Formula; Symmetry; System; observed; Functional; Remark; Theoretical E_g [eV]
rocksalt CaO; -; -1.5% [110] uniaxial strain; unstrained CaO (Fm-3m): band gap 7.0 eV; hybrid DFT (HSE06); -; 5.2
moncheite (PtTe2); -; uniaxial [11-20] strain of +1%, laterally clamped; PtTe2 (1T monolayer, P-3m1): band gap 0.51 eV (monolayer, film, scanning tunneling spectroscopy); PBEsol+SOC; -; 0.0
InGaAlAs3; Pmm2; -; -; DFT (r2SCAN); -; 1.0
ordered Mg0.4Cd0.6S; R3m; (0001)-plane biaxial strain: -0.75%; -; AM05; -; 1.8
chalcopyrite ZnSnSb2; -; -; band gap 0.4 eV (chalcopyrite, 298 K); hybrid DFT (HSE06); -; 0.5
Sn4TiS4Se6; P3m1; +2.25% biaxial strain in the (0001) plane; -; DFT-LDA; doubtful: the gap is so narrow that the bands may be crossed or inverted; 0.0
GeSi3C3Sn; Amm2; -; -; hybrid DFT (HSE06); -; 0.0
Mg2Pt4Ag2B; I4/mmm; -; -; SCAN; -; 0.0
Mg2TiPb; C2/m; -; -; DFT (r2SCAN); -; 0.0
SnAlF5; Immm; -; -; hybrid DFT (HSE06); -; 5.0
Y2Se3; Fddd; -; -; DD-RSH-CAM; -; 2.6
Ag2BrI; P42cm; -; -; GW (G0W0@HSE06); -; 3.8